Calculated properties

Task: estimate the DFT-PBEsol result for hexagonal Li₂MgPb (No. 194) (biaxially strained by -1.2% in the (101̄0) plane).
Answer: cell parameter along the c axis 8.538 Å, crystal density 4.700 g/cm³, mean nearest-neighbour (NN) spacing 2.813 Å, minimum distance from Pb to its nearest neighbors 2.792 Å, largest Pb–ligand distance in the first coordination shell 3.188 Å and strain perpendicular to the (101̄0) plane 0.482 %

Q: What does DFT-PBE give for trigonal MoN₂Zr (No. 164)?
A: The heat of formation is -0.8 eV per atom.

Task: estimate the DFT-PBE result for Ti3Se2O4 (C2) (remark: doubtful).
Answer: average electron effective mass 1.41 m0

Task: estimate the DFT-PBE result for Sn3Ge5 (P3m1) (at 1 GPa).
Answer: lowest zone-center optical phonon frequency (negative if imaginary) 29.29 cm^-1

Task: estimate the DFT-PBEsol result for tetragonal GaN₈Sc₅Y₂ (No. 123) (biaxially strained by -1% in the (001) plane) (remark: without LO-TO splitting).
Answer: maximum zone-center phonon frequency (no LO-TO splitting) 617 cm^-1

In experiments on unstrained CuSe (P63/mmc), the volume is 19.31 Å³/atom (diffraction).
Task: estimate the DFT-PBEsol result for orthorhombic copper(II) selenide (biaxially strained by -0.8% in the (001) plane).
Answer: average volume per atom 19 Å³/atom

Q: What does PET-OMat-S (machine-learned potential) give for Ac3Si (P63/mmc) (remark: without LO-TO splitting)?
A: The maximum zone-center phonon frequency (no LO-TO splitting) is 163 cm^-1.

Task: estimate the DFT-r2SCAN result for cubic LiPt₂Ti (No. 225).
Answer: heat of formation -0.9 eV per atom

Task: estimate the PET-MAD-S 1.6 (machine-learned potential) result for TiSi4C5 (Imm2).
Answer: lowest zone-center optical phonon frequency (negative if imaginary) 188.1 cm^-1

In experiments on unstrained SrTiO3 (cubic perovskite, Pm-3m), the highest zone-centre phonon is 546.1 cm⁻¹ (single crystal, 300 K, FTIR reflectivity).
Task: estimate the DFT-PBE result for cubic SrTiO3 (Pm-3m) (-1% biaxial strain in the (001) plane) (remark: without LO-TO splitting).
Answer: maximum zone-center phonon frequency (no LO-TO splitting) 530 cm^-1

Experiment gives Si0.5Ge0.5 (diamond-type random alloy, Fd-3m) a highest zone-centre phonon of 490 cm⁻¹ (film, 300 K, Raman scattering).
Task: estimate the Tersoff (force field) result for orthorhombic GeSi (No. 51) (uniaxially strained by +1.2% along [001]) (remark: without LO-TO splitting).
Answer: maximum zone-center phonon frequency (no LO-TO splitting) 507 cm^-1

Q: What does WC give for rhombohedral Hf₂N₅Ti₂Zr (No. 166)?
A: The N(E) within ~0.2 eV of EF is 0.392 states/eV per atom.

Q: What does DFT-PBEsol give for orthorhombic MgO₃Pb (No. 62) (P = 5 GPa)?
A: The average volume per atom is 12 Å³/atom.

Task: estimate the DFT-PBE result for tetragonal GeNiPd (No. 129) (remark: doubtful).
Answer: N(E) within ~0.2 eV of EF 0.159 states/eV per atom

Q: What does rev-vdW-DF2 give for orthorhombic C₂PbSi (No. 25) (P = 0.5 GPa)?
A: The N(E) within ~0.2 eV of EF is 0.307 states/eV per atom and the average Fermi velocity is 7.979 10⁵ m/s.

Task: estimate the DFT-PBEsol result for trigonal Cd₃S₂Se (No. 156) (remark: doubtful).
Answer: direction-averaged optical dielectric constant 7.041 and static refractive index n(0) averaged over directions 2.654

Q: What does DFT-PBE give for tetragonal Al₄Ba (No. 139) (biaxially strained by -1.5% in the (100) plane)?
A: The average volume per atom is 23 Å³/atom.

Q: What does GFN1-xTB (tight binding) give for AgCuCl2 (R3m) (remark: doubtful)?
A: The harmonic mean of the directional hole effective masses is 3.464 m0.

Q: What does PET-MAD-S 1.6 (machine-learned potential) give for YSc2InN4 (P4mm)?
A: The K0 is 169 GPa.

Q: What does HSE06@PBE give for tetragonal MoO₁₂Te₃ (No. 83)?
A: The calculated Eg (direct) is 2.007 eV.

Task: estimate the DFT-PBEsol result for bronze-phase titanium dioxide.
Answer: ΔE relative to Pbcn -11.61 meV per atom

Task: estimate the RPBE result for orthorhombic HfMnZn (No. 40).
Answer: net magnetization 0.7 μB per atom

Experiment gives unstrained YFeO3 (Pnma) a volume of 11.19 Å³/atom (diffraction).
Task: estimate the DFT (LDA) result for hexagonal yttrium orthoferrite (No. 194) (biaxially strained by +4.5% in the (0001) plane) (remark: not the ground state; doubtful).
Answer: average volume per atom 12 Å³/atom

Q: What does DFT-PBEsol give for tetragonal Pd₂Si₄VZr (No. 123)?
A: The N(E) within ~0.2 eV of EF is 0.514 states/eV per atom.